Computed values

When In in I4/mmm, no. 139 (strained +3% in shear between [001] and [100]) is calculated with DFT-PBE, the density of states within about 0.2 eV of the Fermi level is 0.439 states/eV per atom, the mean Fermi velocity is 15.09 10⁵ m/s, the energy relative to the unstrained cell is 0.534 meV/atom and the shear stress is 0.190 GPa. We ran PET-OMAD-S (machine-learned potential) on Pb3Se2Te in P-3m1 and found that its volume is 30.0 Å³/atom. We ran DFT-PBE on N$_2$SiZn in R$\bar{3}$m, no. 166 (+0.8% biaxial strain parallel to (0001)) and found that its volume is 8.9 Å³/atom. When Li4ICl3 in Pm-3m is calculated with PET-OMAD-S (machine-learned potential), the volume is 19.1 Å³/atom. When omega-phase Ti (under an applied pressure of 4 GPa) is calculated with DFT-r2SCAN (remark: without LO-TO splitting), the highest zone-center phonon frequency is 243 cm-1. Experiment gives unstrained CN2Sr (R-3m) a volume of 17.12 Å³/atom (293 K, diffraction). When β-CN$_2$Sr (+0.8% biaxial strain parallel to (0001)) is calculated with DFT-PBEsol, the volume is 17.1 Å³/atom. When InNaO$_2$ in R$\bar{3}$m, no. 166 (uniaxial strain ε = +1% along [0001]) is calculated with DFT-PBEsol, the lowest optical phonon at the zone centre (negative if imaginary) is 141.6 cm⁻¹, the mean lattice thermal conductivity at 300 K is 9.739 W/(m K), the lattice thermal conductivity across the c axis at 300 K is 12.48 W/(m K) and the mean lattice thermal conductivity at 300 K with a single isotope of each element is 9.749 W/(m K). When SnYZn in P6$_3$mc, no. 186 (cell parameters taken from YAuSn) is calculated with DFT-PBE, the density of states within about 0.2 eV of the Fermi level is 0.481 states/eV per atom.